Simulation summary

alpha-magnesium sesquicarbide was studied in DD-PBE0, where its calculated bandgap equals 2.80 eV. Ba3CaZn4Ge4 in C2/m was studied in HSE, where its calculated bandgap equals 0.00 eV. Fe2Pd4CuPt in Cmmm (at 8 GPa) was studied in v2-sregTM, where its calculated bandgap equals 0.00 eV. BaPdCuGa in R3m (+3% biaxial strain in the (0001) plane) was studied in r²SCAN, where its calculated bandgap equals 0.00 eV. Within DD-PBE0+SOC, rubidium arsenate (Rb3AsO4) in P63 is found to have a calculated bandgap of 6.72 eV. In6NP2As3 in P3m1 (+1% biaxial strain in the (0001) plane) was studied in r2SCAN+D3(BJ)-ATM, where its calculated bandgap equals 0.00 eV. Ba4Pd2CuAuP4 in Imm2 was studied in SOGGA, where its calculated bandgap equals 0.00 eV. Li2PbGeS4 in I-42m was studied in HSE, where its calculated bandgap equals 3.05 eV. In the lab, it shows a band gap of 2.41 eV. Within HSE, CaMg2Ag2 in I4/mmm (+1% biaxial strain in the (100) plane) is found to have a calculated bandgap of 0.00 eV. Ba4MgTe5 in R-3m was studied in HSE, where its calculated bandgap equals 2.15 eV. Within HSEsol, Al3P2Sb in I-4m2 is found to have a calculated bandgap of 1.56 eV. Within HSE, barium digermanide (BaGe2) in I41/amd (on the lattice of BaSi2) is found to have a calculated bandgap of 0.00 eV. Measurements on unstrained BaGe2 (orthorhombic, Pnma) find a band gap of 1.0 eV. Ta2HfNbC2 in P-1 was studied in HSE, where its calculated bandgap equals 0.00 eV. Within OFR2, PN2F5 in P1 (at 3 GPa) is found to have a calculated bandgap of 7.31 eV. Within r²SCAN, BaCaAg2Te2F2 in P4mm is found to have a calculated bandgap of 1.83 eV. alpha-NaFeO2-type SrHfN2 (+2% biaxial strain in the (0001) plane) was studied in HSEsol, where its calculated bandgap equals 1.20 eV. Within GGA-PBEsol, LuSc2F9 in R-3 is found to have a calculated bandgap of 5.60 eV. Within HSE, Au3In4 in Cmmm is found to have a calculated bandgap of 0.00 eV. Cs2AgAuTiS4 in C222 was studied in HSE, where its calculated bandgap equals 2.18 eV. Within HSE, BaMgAu2V2O8 in P-3 is found to have a calculated bandgap of 2.85 eV. Within HSE, Ti3InO in Cmmm is found to have a calculated bandgap of 0.00 eV. Within r2SCAN+D3(BJ)-ATM+SOC, Cd2Hg3Te5 in R3m is found to have a calculated bandgap of 0.00 eV. Within LDA+SOC, tantalum diselenide (TaSe2) in R-3m (+2% biaxial strain in the (0001) plane) is found to have a calculated bandgap of 0.00 eV. When unstrained TaSe2 (P63/mmc) is measured, the band gap is 0 eV (a metal, no gap). Sc3AlN4 in C2/m (+1.5% biaxial strain in the (001) plane) was studied in HSE, where its calculated bandgap equals 1.29 eV.